DFT results

Q: What does r2SCAN+rVV10 give for FrPu2Cl7 (Cmmm)?
A: The atomic volume is 32.9 Å³/atom.

Task: estimate the DFT-r2SCAN result for Ta₁₂O₂₉(PO₄) (C2).
Answer: atomic volume 13.6 Å³/atom

Task: estimate the r2SCAN+rVV10 result for Cs₃Pm₂SmTe₆ (C2/m).
Answer: atomic volume 40.4 Å³/atom

Q: What does DFT-r2SCAN give for YNi9Zn2 (R-3m)?
A: The atomic volume is 12.5 Å³/atom.

Q: What does DFT-r2SCAN give for NbNiPt₁₄ (P4/mmm)?
A: The atomic volume is 15.2 Å³/atom.

Experimentally, HfGa2 (I41/amd) has a volume of 17.36 Å³/atom (diffraction).
Q: What does DFT-r2SCAN give for HfGa₂ (Cmmm)?
A: The atomic volume is 17.2 Å³/atom.

Task: estimate the DFT-r2SCAN result for Zn₃B₇O₁₃F (R3c).
Answer: atomic volume 9.1 Å³/atom

Q: What does DFT-r2SCAN give for NbCoNi2 (Amm2)?
A: The atomic volume is 12.0 Å³/atom.

Q: What does DFT-r2SCAN give for Zr₆CoZn (I4/mmm)?
A: The atomic volume is 20.4 Å³/atom.

Experimentally, UNCl (P4/nmm) has a volume of 17.97 Å³/atom (diffraction).
Task: estimate the r2SCAN+rVV10 result for uranium nitride chloride (C2/m).
Answer: atomic volume 19.9 Å³/atom

Task: estimate the r2SCAN+rVV10 result for Tl₅PuSe₄ (C2/m).
Answer: atomic volume 30.8 Å³/atom

Q: What does r2SCAN+U give for CoGaRhO₄ (P4₁22)?
A: The atomic volume is 10.6 Å³/atom.